WSeTe (R3m), 2D sheet, layer count 1; LDA; theoretical direct band gap 1.534 eV
B1 PbTe(001) surface, film thickness 16.1 Å; PW91; theoretical direct band gap 0.813 eV; vs measured: bulk PbTe (rocksalt, Fm-3m): smallest direct gap = 0.32 eV (300 K)
wurtzite CdTe (P63mc), (11-20) surface, 11.5 Å film; PBE0@PBE; theoretical direct band gap 2.806 eV; vs measured: CdTe (wurtzite, P63mc): band gap = 1.53 eV (nanostructure, micro-photoluminescence)
Hf2Sn2Se3S5 (Cm), 2D sheet, 2L; HSEsol; theoretical direct band gap 0.551 eV
ordered LiCl0.5Br0.5 (P3m1); HSE; theoretical direct band gap 6.433 eV
InGaS3(010) surface (Cm), film thickness 7.6 Å; HSE06@PBE; theoretical direct band gap 2.620 eV; vs measured: bulk InGaS3 (P61): band gap = 2.73 eV (imaging spectroscopic ellipsometry)
SnGe (F-43m), (110) surface, 4.4 Å film, hydrogen-capped; optB88-vdW; theoretical direct band gap 1.695 eV
rock-salt PbSe(110) surface, film thickness 8.8 Å; LDA; theoretical direct band gap 1.124 eV; vs measured: bulk PbSe (rocksalt, Fm-3m): smallest direct gap = 0.29 eV (300 K)
GaB2As3 (Imm2); GLLB-SC; theoretical direct band gap 1.279 eV
rock-salt AgCl (Fm-3m), (110) surface, 3.8 Å film; r2SCAN+rVV10; theoretical direct band gap 2.150 eV; vs measured: bulk AgCl (Fm-3m): smallest direct gap = 5.15 eV (single crystal, direct transition at zone centre)
Sb2Te3 (R-3m), sheet, 1 layer; HSE06+D3(BJ); theoretical direct band gap 1.237 eV
CaMg2Sb2(0001) surface (P-3m1), film thickness 15.2 Å; GGA-PBE; theoretical direct band gap 1.566 eV
Ba2S3 (I4_1md); HSE; theoretical direct band gap 2.673 eV
In2AlAs3(010) surface (Imm2), film thickness 18.9 Å; HSE06@PBE; theoretical direct band gap 1.410 eV
InGaAlP3 (P3m1); HSE06@PBE; theoretical direct band gap 1.945 eV
RbSO2F (P2_1/m); PBE0@PBE; theoretical direct band gap 6.513 eV
MgCd4SSe4 (Imm2); GGA-PBEsol; theoretical direct band gap 0.831 eV
GaAl2P2N(100) surface (Imm2), film thickness 7.2 Å; LDA; theoretical direct band gap 0.606 eV
Cd2ZnS2Se (P3m1); GGA-PBE; theoretical direct band gap 0.622 eV
SnSO4 (Pnma), 2D sheet, layer count 1; HSE06@PBE; theoretical direct band gap 5.611 eV
Sc2Se3(010) surface (Pnma), film thickness 7.6 Å; GGA-PBE; theoretical direct band gap 1.553 eV; vs measured: bulk Sc2Se3 (Fddd): band gap = 2.13 eV
Ge3SSeTe(010) surface (Cm), film thickness 10.0 Å; rev-vdW-DF2; theoretical direct band gap 0.755 eV
CdHg2Te3, (010) thin film, approximately 14 Å thick, {110} in cubic notation; RPBE; theoretical direct band gap 0.663 eV
ordered Mg0.5Zn0.5O(10-10) surface (R-3m), film thickness 4.4 Å; GGA-PBE; theoretical direct band gap 0.932 eV; vs measured: Mg0.5Zn0.5O (alloy, P63mc): band gap = 4.5 eV (film)